Computed values

Task: estimate the SevenNet-0 (machine-learned potential) result for La<sub>2</sub>AsSe in P4/mmm.
Answer: volume 28.8 Å³ per atom

Q: What does vdW-DF3-opt1 give for Zr<sub>3</sub>AgAl<sub>3</sub>Si<sub>2</sub> in P-62m?
A: The volume is 17.3 Å³ per atom.

Task: estimate the PET-OMAD-S (machine-learned potential) result for chalcopyrite cadmium tin diarsenide in I-42d.
Answer: volume 28.0 Å³ per atom

Task: estimate the DFT-HSE06 result for Mg<sub>2</sub>Cd<sub>2</sub>HgSe<sub>5</sub> in Imm2.
Answer: volume 28.0 Å³ per atom

Task: estimate the DFT-PBEsol result for Al<sub>2</sub>B in R-3m.
Answer: volume 12.7 Å³ per atom

Task: estimate the SevenNet-l3i5 (machine-learned potential) result for ordered In<sub>0.25</sub>Al<sub>0.75</sub>Sb in Pmm2.
Answer: volume 31.7 Å³ per atom

Q: What does DFT-PBEsol give for Al<sub>3</sub>NPAs in P3m1 (at 4 GPa)?
A: The volume is 16.9 Å³ per atom.

Q: What does PET-MAD-S 1.6 (machine-learned potential) give for CdZn4Se5 in R3m (-0.75% biaxial strain in the (0001) plane)?
A: The volume is 23.6 Å³ per atom.

Task: estimate the r2SCAN+rVV10+SOC result for Pb<sub>2</sub>MgSnSe<sub>4</sub> in P2/m (+2.25% uniaxial strain along [010]).
Answer: volume 26.4 Å³ per atom

Task: estimate the MS-PBEl result for infinite-layer CaCuO<sub>2</sub> (+1.6% biaxial strain in the (110) plane).
Answer: volume 12.4 Å³ per atom

Task: estimate the DFT-HSE06 result for WMoNiAl in F-43m.
Answer: volume 14.1 Å³ per atom

Task: estimate the DFT-PBEsol result for antiperovskite Ti<sub>3</sub>AlN.
Answer: volume 13.6 Å³ per atom

Task: estimate the EAM (force field) result for D019 titanium trialuminide.
Answer: volume 17.3 Å³ per atom

Task: estimate the DFT (LDA) result for HgCd2Sn2Te5 in Imm2.
Answer: volume 28.0 Å³ per atom

Task: estimate the DFT-r2SCAN result for CsPSO<sub>2</sub> in Immm.
Answer: volume 25.3 Å³ per atom
In the lab, CsPSO2 (P21/c) shows a volume of 23.69 Å³/atom (diffraction).

Task: estimate the DFT-PBEsol result for V<sub>3</sub>Mo<sub>3</sub>Ni<sub>2</sub> in R32.
Answer: volume 13.2 Å³ per atom

Task: estimate the DFT-r2SCAN result for Cs<sub>6</sub>AgAu<sub>3</sub>I<sub>2</sub> in I4mm.
Answer: volume 43.3 Å³ per atom

Q: What does DFT (LDA) give for V2MoO8 in Cmm2 (-2% biaxial strain in the (001) plane) (remark: doubtful: it relaxed to a cell whose proportions differ from the given one's by over 8%)?
A: The volume is 12.1 Å³ per atom.
In the lab, unstrained V2MoO8 (Cmm2) shows a volume of 13.18 Å³/atom (diffraction).

Task: estimate the SOGGA11 result for Na3In3Se4S2 in C2/m.
Answer: volume 24.2 Å³ per atom

Task: estimate the vdW-DF-cx result for Lu<sub>2</sub>SbTe in R3m.
Answer: volume 27.3 Å³ per atom

Task: estimate the vdW-DF3-opt1 result for KVBr<sub>4</sub>Cl<sub>2</sub> in I-4m2.
Answer: volume 28.7 Å³ per atom

Task: estimate the r2SCAN+D3(BJ) result for SrTiP2O8 in C2/m.
Answer: volume 12.7 Å³ per atom
As measured, SrTiP2O8 (C2/c) has a volume of 12.90 Å³/atom (293 K, diffraction).

Task: estimate the rVV10 result for NbSn3S8 in P-3m1 (at 1 GPa).
Answer: volume 22.5 Å³ per atom

Task: estimate the DFT-r2SCAN result for Nb<sub>5</sub>Ru in Cmmm.
Answer: volume 17.1 Å³ per atom

Q: What does DFT-PBEsol give for Mg<sub>2</sub>Zn<sub>4</sub>S<sub>2</sub>TeSe<sub>3</sub> in C2?
A: The volume is 23.3 Å³ per atom.

Task: estimate the DFT-HSE06 result for Y<sub>2</sub>ScPt<sub>6</sub>Pd<sub>3</sub> in C2/m (-1.5% biaxial strain in the (010) plane).
Answer: volume 16.4 Å³ per atom

Task: estimate the PET-MAD-S 1.6 (machine-learned potential) result for Mg6ZnSn in Amm2.
Answer: volume 21.4 Å³ per atom

Task: estimate the DFT-r2SCAN result for Ru<sub>4</sub>PtAl<sub>5</sub> in P4/mmm.
Answer: volume 13.4 Å³ per atom

Task: estimate the SevenNet-0 (machine-learned potential) result for Mg2CoSn in P63/mmc (-2% uniaxial strain along [11-20]).
Answer: volume 18.1 Å³ per atom

Q: What does HISS give for ordered Ta<sub>0.5</sub>Nb<sub>0.5</sub>Bi in Pmm2 (+2% biaxial strain in the (010) plane)?
A: The volume is 22.6 Å³ per atom.

Q: What does r2SCAN+rVV10 give for LuO<sub>3</sub> in Cmcm (-1% biaxial strain in the (001) plane)?
A: The volume is 10.9 Å³ per atom.

Q: What does DFT-PBEsol give for Si<sub>2</sub>CN<sub>4</sub> in Aea2?
A: The volume is 13.4 Å³ per atom.